With AM05, we obtain for BrCLaN2 [P2_1/m] a volume of 16.7 Å³ per atom.
With mBEEF, we obtain for InPd3 [Pm-3m] (uniaxial strain ∥ [001]: +2%) a volume of 15.8 Å³ per atom.
Calculations on MgZrPdAg [F-43m] with mBEEF yield a volume of 17.9 Å³ per atom.
With GGA-PBEsol, we obtain for LaIrSb [I41md] a volume of 24.5 Å³ per atom.
With LDA, we obtain for Cd2MgS2Te [P3m1] a volume of 26.2 Å³ per atom.
Calculations on La2FeNiO6 [R-3] with rVV10 yield a volume of 11.9 Å³ per atom.
With PET-MAD-S 1.6 (machine-learned potential), we obtain for Ge2Si [P-3m1] a volume of 21.9 Å³ per atom.
In experiments on unstrained SrCO3 (Pnma), the volume is 12.95 Å³/atom (diffraction). Calculations on SrCO3 [R3m] (+0.75% uniaxial strain along [0001]) with SevenNet-0 (machine-learned potential) yield a volume of 13.5 Å³ per atom.
Calculations on Ba2F6Pb [Immm] (under biaxial strain of +0.8% in the (010) plane) with optB88-vdW yield a volume of 18.9 Å³ per atom.
With PET-MAD-S 1.6 (machine-learned potential), we obtain for Al3SnTa2 [Fmmm] a volume of 21.5 Å³ per atom.
With HSE06, we obtain for Al3Cu [C2/m] a volume of 15.1 Å³ per atom.
With GGA-PBEsol, we obtain for Cu2I4Mg [I-42m] a volume of 31.1 Å³ per atom.
In experiments on CaMgSi (Pnma), the volume is 22.68 Å³/atom (100 K, diffraction). With PET-OMAD-S (machine-learned potential), we obtain for CaMgSi [F-43m] a volume of 24.9 Å³ per atom.
Calculations on IrSbP [P21/c] with r²SCAN yield a volume of 18.7 Å³ per atom.
Calculations on MgAl2HfN4 [P2/m] with r²SCAN yield a volume of 9.7 Å³ per atom.
Calculations on AlMg [P4/mmm] with AM05 yield a volume of 18.9 Å³ per atom.